KLaCuWO6 (P21/m) by HSE06 -> average volume per atom 13 Å3/atom
TaRh3Pt4 (P4/mmm), spin-paired calculation by r²SCAN -> average volume per atom 15 Å3/atom
SrGd3YSi3O13 (P6_3) by r²SCAN -> average volume per atom 13 Å3/atom
CuAl2Sn2As5 (C2) by r²SCANh -> average volume per atom 24 Å3/atom
alpha-strontium phosphate (R-3m) by r²SCAN -> average volume per atom 13 Å3/atom; vs expt.: volume 12.76 Å³/atom (diffraction)
La8Sn3BiON2F (P2_1) by r²SCAN -> average volume per atom 29 Å3/atom
tin(IV) selenite (Sn(SeO3)2) (P-3) by r²SCAN+rVV10 -> average volume per atom 14 Å3/atom
CsLa12Zn6Ge5AsO13 (P2/m) by r²SCAN -> average volume per atom 20 Å3/atom
KRh5P3 (Cmcm) by r²SCAN -> average volume per atom 16 Å3/atom
MgRuSn (Cmcm) by r²SCAN -> average volume per atom 18 Å3/atom
Sc3Hf3Hg2PbB8N (P3m1), spin-paired calculation by r²SCAN -> average volume per atom 13 Å3/atom
CsNaUS3 (Cmcm) by r²SCAN+rVV10 -> average volume per atom 28 Å3/atom
HfTi3N4 (P6_3/mmc) by r²SCAN -> average volume per atom 10 Å3/atom
Pb2HfO6 (P4_2/mnm) by r²SCAN -> average volume per atom 14 Å3/atom
LiMg7Hg7MoSe8S8 (Pm) by r²SCAN+rVV10 -> average volume per atom 25 Å3/atom
Hf11Ti35VSi (Pm) by PBEsol -> average volume per atom 18 Å3/atom
manganese disilicide (MnSi2) (Cmce) by r²SCAN -> average volume per atom 13 Å3/atom
ZnAu2O4 (C2/m) by HSEsol -> average volume per atom 12 Å3/atom
Ba3Si (Cmcm) by r²SCAN+rVV10 -> average volume per atom 45 Å3/atom
Ge3As2P (C2/m) by r²SCAN+rVV10 -> average volume per atom 23 Å3/atom
GeSb8Te (Cm) by r²SCAN+D4 -> average volume per atom 30 Å3/atom
ScCu4P2 (P42/mnm) by r²SCAN -> average volume per atom 13 Å3/atom
Cd2(C4H3O2N2)2(C2O4)·2H2O (P21/c) by r²SCAN+rVV10 -> average volume per atom 10 Å3/atom; vs expt.: volume 10.64 Å³/atom (296 K, diffraction)
MnZn5Sn5SiSb3As9 (P1) by r²SCANh -> average volume per atom 26 Å3/atom